C30H30N6O4 (P-1): calculated and measured properties

Volume. Experiment gives 9.46 Å³/atom (120 K, diffraction). Calculations give 9.056 Å³/atom with rVV10 and 8.84 Å³/atom with r2SCAN+rVV10.